First-principles data

formula  space group  system  theory  result  expt.
ordered Sn₀.₅Si₁.₅GeC  Cm  -  DFT (PBEsol)  lattice constant a 11.18 Å; lattice constant b 3.129 Å; lattice constant c 7.357 Å; density 4.850 g/cm³; mean distance to the nearest neighbour 2.074 Å; β of the conventional cell 98.01 °  -
ordered Sn₀.₅Si₀.₅O₂  F-43m  -  DFT (r2SCAN)  lattice constant a 8.115 Å; density 2.620 g/cm³; mean distance to the nearest neighbour 1.658 Å  -
GaAl2P2As  Cm  -  DFT (PBEsol)  lattice constant a 17.00 Å; lattice constant b 3.914 Å; lattice constant c 7.830 Å; density 3.413 g/cm³; mean distance to the nearest neighbour 2.376 Å; β of the conventional cell 103.3 °  -
ordered Ba₀.₅Sr₀.₅Cd₂Si₂  Cm  (001) in-plane biaxial strain of +2%  DFT (PBEsol)  lattice constant a 12.43 Å; lattice constant b 4.627 Å; lattice constant c 8.847 Å; density 5.611 g/cm³; mean distance to the nearest neighbour 2.754 Å; shortest distance from Si to its first shell of neighbours 2.481 Å  -
rutile MgF₂  P4₂/mnm  (001) in-plane biaxial strain of -3.6%  DFT (PBEsol)  lattice constant a 4.459 Å; lattice constant c 3.135 Å; density 3.320 g/cm³; mean distance to the nearest neighbour 1.921 Å; shortest distance from Mg to its first shell of neighbours 1.921 Å; longest distance from Mg to its first shell of neighbours 1.994 Å  unstrained MgF2 (tetragonal, P42/mnm): a = 4.623, c = 3.052 Å (298 K), density = 3.177 g/cm³ (single crystal, 298 K)
L12 TaIr₃  -  -  DFT (PBE)  lattice constant a 3.922 Å; density 20.86 g/cm³; mean distance to the nearest neighbour 2.773 Å  a = 3.886 Å (diffraction), density = 20.6 g/cm³ (approximate)
Pb₃ZrTi₂O₉  Pm  (010) in-plane biaxial strain of +2%  DFT (PBEsol)  lattice constant a 5.904 Å; lattice constant b 3.908 Å; lattice constant c 9.115 Å; density 7.805 g/cm³; mean distance to the nearest neighbour 2.019 Å; shortest distance from Ti to its first shell of neighbours 1.741 Å  -
ordered Hf₀.₅Zr₀.₅NbO₄  Pmm2  (001) in-plane biaxial strain of -1%  DFT (PBEsol)  lattice constant a 3.517 Å; lattice constant b 7.012 Å; lattice constant c 5.096 Å; density 7.710 g/cm³; mean distance to the nearest neighbour 2.037 Å; shortest distance from Nb to its first shell of neighbours 2.005 Å  -
body-centered cubic Al  -  at 2 GPa  DFT (PBE)  lattice constant a 3.206 Å; density 2.720 g/cm³; mean distance to the nearest neighbour 2.776 Å; mean distance from the Al site to its 8 nearest neighbours 2.776 Å  Al (fcc, Fm-3m) at ambient pressure: density = 2.7 g/cm³
Cs₂Co₃HfF₁₂  R-3m  -  PBE+U  lattice constant a 7.511 Å; lattice constant c 19.54 Å  -
LiCr₇O₁₂  Im-3  -  PBE+U  lattice constant a 7.423 Å  -
LaAl₃C₃  P6₃/mmc  (0001) in-plane biaxial strain of -2.4%  DFT (PBEsol)  lattice constant a 3.390 Å; lattice constant c 18.02 Å; density 4.739 g/cm³; mean distance to the nearest neighbour 2.108 Å; shortest distance from C to its first shell of neighbours 1.957 Å; longest distance from C to its first shell of neighbours 2.072 Å  -
rock-salt YSe  Fm-3m  at 2 GPa  DFT (PBEsol)  lattice constant a 5.650 Å; density 6.181 g/cm³; mean distance to the nearest neighbour 2.825 Å; shortest distance from Se to its first shell of neighbours 2.825 Å; longest distance from Se to its first shell of neighbours 2.825 Å; change in volume -2.167 %  YSe (Fm-3m) at ambient pressure: a = 5.711 Å
Al₄C₂Ge  R3m  at 2 GPa  DFT (PBE)  lattice constant a 3.211 Å; lattice constant c 33.63 Å; density 3.394 g/cm³; mean distance to the nearest neighbour 2.124 Å; shortest distance from Ge to its first shell of neighbours 2.555 Å; longest distance from Ge to its first shell of neighbours 2.555 Å  -
ordered In₀.₈Ga₀.₂Sb  Imm2  -1.2% strain applied along the [001] axis  DFT (r2SCAN)  lattice constant a 4.598 Å; lattice constant b 22.98 Å; lattice constant c 6.391 Å; density 5.595 g/cm³; mean distance to the nearest neighbour 2.764 Å; shortest distance from Ga to its first shell of neighbours 2.663 Å  -
ordered Cd₀.₈Hg₀.₂S  P3m1  -1.6% strain applied along the [0001] axis  DFT (PBEsol)  lattice constant a 4.160 Å; lattice constant c 33.12 Å; density 5.422 g/cm³; mean distance to the nearest neighbour 2.525 Å; shortest distance from Hg to its first shell of neighbours 2.537 Å; longest distance from Hg to its first shell of neighbours 2.546 Å  unstrained Cd0.8Hg0.2S (phase not stated): density = 5.492 g/cm³ (orthorhombic, X-ray density from lattice parameters)